Calculations on a slab model of the (001) surface of WGeSi (about 12 Å thick ({110} on the underlying tetragonal axes), with Pt for the outermost Ge) with PBEsol yield a DOS near E$_F$ (about ±0.2 eV) of 0.581 states/eV per atom.
With PBEsol, we obtain for TiMoSi2 (Pmn21) a DOS near E$_F$ (about ±0.2 eV) of 0.513 states/eV per atom.
With PBE, we obtain for a (101) slab of L10 CoPt (P4/mmm, tetragonal) (10.9 Å film) a DOS near E$_F$ (about ±0.2 eV) of 1.192 states/eV per atom, a spin polarisation of the electronic states near the Fermi level of -67.06 % and a maximum local spin moment of 1.961 μ_B.
Calculations on a slab model of the (10$\bar{1}$0) surface of Ru (ruthenium metal) (about 7 Å thick, with Pt for the outermost Ru) with PBE (remark: doubtful) yield a DOS near E$_F$ (about ±0.2 eV) of 1.209 states/eV per atom.
With LDA, we obtain for a (010) slab of oP10-iron tetraboride (10.5 Å film) (remark: doubtful) a DOS near E$_F$ (about ±0.2 eV) of 0.251 states/eV per atom.
With PBE, we obtain for a (10$\bar{1}$0) slab of ZrTa$_2$C$_3$ (P$\bar{3}$m1, trigonal) (11.0 Å film) a DOS near E$_F$ (about ±0.2 eV) of 0.288 states/eV per atom.
Calculations on LaPd$_2$Sb$_2$ (P4/nmm, tetragonal) with r2SCAN yield a DOS near E$_F$ (about ±0.2 eV) of 0.334 states/eV per atom.
With PBE, we obtain for a (001) slab of Ti$_2$NbCN$_2$ (Immm, orthorhombic) (4.6 Å film) a DOS near E$_F$ (about ±0.2 eV) of 0.440 states/eV per atom.
Calculations on a freestanding sheet of HfSeTe (P3m1, trigonal) (3 layers) with vdW-DF-C09 yield a DOS near E$_F$ (about ±0.2 eV) of 0.202 states/eV per atom.
With LDA, we obtain for orthorhombic manganese monophosphide (Pnma, orthorhombic) a DOS near E$_F$ (about ±0.2 eV) of 0.655 states/eV per atom, a spin polarisation of the electronic states near the Fermi level of -27.29 % and a maximum local spin moment of 1.263 μ_B. Measurements on it find an ordered moment of 1.29 μB (for Mn, roughly, in the ferromagnetic phase).
With r²SCAN+rVV10, we obtain for a sheet of TiSnS2Se2 (Cm) (2 layers) a DOS near E$_F$ (about ±0.2 eV) of 0.186 states/eV per atom.
Calculations on a (100) slab of InBi (indium monobismuthide) (P4/nmm, tetragonal) (9.8 Å film) with RPBE (remark: doubtful) yield a DOS near E$_F$ (about ±0.2 eV) of 0.412 states/eV per atom.
With PBEsol, we obtain for a (100) slab of D0a NbNi$_3$ (6.3 Å film) a DOS near E$_F$ (about ±0.2 eV) of 0.502 states/eV per atom.
Calculations on a (11$\bar{2}$0) slab of 2H-elemental silver (8.8 Å film) with PBE (remark: doubtful) yield a DOS near E$_F$ (about ±0.2 eV) of 0.203 states/eV per atom.
With PBEsol, we obtain for the (001) surface of ScGe (Cmcm) (16.8 Å film) a DOS near E$_F$ (about ±0.2 eV) of 0.530 states/eV per atom.
Calculations on a (10$\bar{1}$0) slab of Ta$_2$NbC$_3$ (P$\bar{3}$m1, trigonal) (10.9 Å film) with rev-vdW-DF2 yield a DOS near E$_F$ (about ±0.2 eV) of 0.418 states/eV per atom.